Computed values

DFT (r2SCAN) run on hexagonal close-packed Zn, initial structure: hcp finished: average volume per atom = 14.4 Å3/atom [experimental value: volume = 15.21 Å³/atom (diffraction)]
SCAN+rVV10 run on NbPdGe (space group P-6m2, hexagonal) finished: average volume per atom = 15.5 Å3/atom
DFT (r2SCAN) run on Hg3SSe2 (space group P3m1, trigonal), -1.6% strain applied along the [11-20] axis finished: average volume per atom = 28.3 Å3/atom
MACE-MPA-0 (machine-learned potential) run on ordered K0.25Rb0.75SrBi (space group I4mm, tetragonal) finished: average volume per atom = 46.3 Å3/atom